Calculated properties

| compound | symmetry | case | method | remark | result | observed |
|---|---|---|---|---|---|---|
| NbWSe₄ | - | sheet | DFT (PBEsol) | - | work function 5.40 eV | - |
| PbSiGe₂ | P-4m2, #115 | +2.4% [100] uniaxial strain | DFT (PBEsol) | - | energy relative to the unstrained cell 3.314 meV/atom; uniaxial stress, positive in tension 1.704 GPa | - |
| stishovite (SiO2) | P42/mnm | - | BKS (force field) | - | volume 7.6 Å³ per atom | volume 7.77 Å³/atom (diffraction) |
| SnPtSe4 | P-3m1 | - | PBE+D3(BJ) | doubtful: it relaxed to a cell whose proportions differ from the given one's by over 8% | energy of formation -0.36 eV per atom | - |
| Sr2SeSO2 | Cc | - | DFT (PBEsol) | doubtful: the cells may differ in a second way, such as a distortion that only some of them made, so their differences needn't come from the stated change | energy relative to the R3m order -21.00 meV/atom | - |
| HfTiVN₃ | P3m1, #156 | - | r2SCAN meta-GGA | - | volume 10.0 Å³ per atom | - |
| SnAs₂S₂Te₂ | I-4m2, #119 | - | PET-OMAD-S (machine-learned potential) | - | volume 24.3 Å³ per atom | - |
| Mo2STe3 | Imm2 | +0.5% biaxial strain in the (010) plane | rev-vdW-DF2 | - | calculated smallest direct gap 0.681 eV | - |
| GeNiSi | F-43m, #216 | +2% biaxial strain parallel to (001) | DFT (PBEsol) | - | volume 14.4 Å³ per atom | - |
| KSbO3 | R-3 | +2.25% shear strain between [0001] and [11-20] | MACE-MPA-0 (machine-learned potential) | - | energy relative to the unstrained cell 0.566 meV/atom; shear stress 0.507 GPa | - |
| Si₃H | - | sheet, +1% equibiaxial in-plane strain | DFT-LDA | - | ionization potential 4.80 eV | - |
| Mg3Bi | Pm-3m | on the lattice of Mg3Sb | r2SCAN meta-GGA | - | density of states within about 0.2 eV of the Fermi level 0.356 states/eV per atom | - |